DFT results

Q: What does r2SCAN+D3(BJ) give for BiBr (bismuth(I) bromide) in C2/m (remark: without LO-TO splitting)?
A: The ω_max(Γ) is 150 cm^-1.

Q: What does PET-MAD-S 1.6 (machine-learned potential) give for K2AgAs in P63/mmc (remark: without LO-TO splitting)?
A: The ω_max(Γ) is 149 cm^-1.

Task: estimate the LAK result for zinc-blende GaAs in F-43m (remark: without LO-TO splitting).
Answer: ω_max(Γ) 260 cm^-1
In the lab, it shows a highest zone-centre phonon of 269 cm⁻¹ (far-infrared ellipsometry).

Task: estimate the PBEsol result for CoSe (cobalt monoselenide) in P63/mmc (at 8 GPa) (remark: without LO-TO splitting).
Answer: ω_max(Γ) 281 cm^-1

Task: estimate the PBE result for Sn2GeC in Pmm2 (remark: without LO-TO splitting).
Answer: ω_max(Γ) 593 cm^-1

Q: What does PBEsol give for FePd (iron palladium) in Pm-3m (remark: not the ground state; without LO-TO splitting)?
A: The ω_max(Γ) is 185 cm^-1.

Task: estimate the PBE result for ScTaO4 (scandium orthotantalate) in P-4m2 (remark: without LO-TO splitting).
Answer: ω_max(Γ) 670 cm^-1

Task: estimate the r2SCAN result for In2GaN2As in Imm2 (remark: without LO-TO splitting).
Answer: ω_max(Γ) 571 cm^-1

Task: estimate the PET-OMat-S+D3(BJ) (machine-learned potential) result for TaNbSb2O10 in Pm (remark: without LO-TO splitting).
Answer: ω_max(Γ) 955 cm^-1

Task: estimate the PBE+D3(BJ) result for LaNaOS in P4/nmm (remark: doubtful; without LO-TO splitting).
Answer: ω_max(Γ) 561 cm^-1

Task: estimate the PET-MAD-S 1.6 (machine-learned potential) result for In5B3N8 in Cmm2 (remark: without LO-TO splitting).
Answer: ω_max(Γ) 895 cm^-1

Q: What does PET-OMat-S (machine-learned potential) give for Sn3Si3P8 in P-6 (remark: without LO-TO splitting)?
A: The ω_max(Γ) is 473 cm^-1.

Task: estimate the r2SCAN result for BiOBr (bismuthyl bromide) in Pnma (+2.25% biaxial strain in the (001) plane, other dimensions held) (remark: without LO-TO splitting).
Answer: ω_max(Γ) 509 cm^-1

Q: What does PBE give for PtAu in P4/mmm (-0.5% biaxial strain in the (110) plane) (remark: without LO-TO splitting)?
A: The ω_max(Γ) is 167 cm^-1.

Q: What does MACE-MPA-0 (machine-learned potential) give for Sr2ZrRuO6 in P4/mmm (remark: not the ground state; without LO-TO splitting)?
A: The ω_max(Γ) is 714 cm^-1.

Q: What does Stillinger-Weber (force field) give for HgZn3S4 in Pm (remark: without LO-TO splitting)?
A: The ω_max(Γ) is 463 cm^-1.

Task: estimate the LDA result for CdI2-type anhydrous magnesium chloride (remark: without LO-TO splitting).
Answer: ω_max(Γ) 365 cm^-1

Q: What does PBE+D3(BJ) give for Sb2Se2Te in R3m (+2% biaxial strain in the (0001) plane, other dimensions held) (remark: without LO-TO splitting)?
A: The ω_max(Γ) is 183 cm^-1.

Task: estimate the PBE result for CdZn3S2Se2 in P3m1 (-2.4% biaxial strain in the (0001) plane) (remark: without LO-TO splitting).
Answer: ω_max(Γ) 311 cm^-1

Task: estimate the PET-MAD-S 1.6 (machine-learned potential) result for Cu6InBi in Pmm2 (remark: without LO-TO splitting).
Answer: ω_max(Γ) 208 cm^-1

Q: What does rev-vdW-DF2 give for InScAsCl in R3m (at 2 GPa) (remark: without LO-TO splitting)?
A: The ω_max(Γ) is 372 cm^-1.

Task: estimate the LDA result for NbP in P-6m2 (remark: without LO-TO splitting).
Answer: ω_max(Γ) 375 cm^-1
In experiments on NbP (non-centrosymmetric body-centred tetragonal (NbAs type), I41md), the highest zone-centre phonon is 389.2 cm⁻¹ (single crystal, 300 K, polarized micro-Raman).

Q: What does CHGNet 0.3.0 (machine-learned potential) give for HfSnO2 in P321 (remark: doubtful: it relaxed to a cell whose proportions differ from the given one's by over 8%; without LO-TO splitting)?
A: The ω_max(Γ) is 787 cm^-1.

Task: estimate the PBEsol result for AlF3 in Pm-3m (+1.5% biaxial strain in the (111) plane, other dimensions held) (remark: without LO-TO splitting).
Answer: ω_max(Γ) 616 cm^-1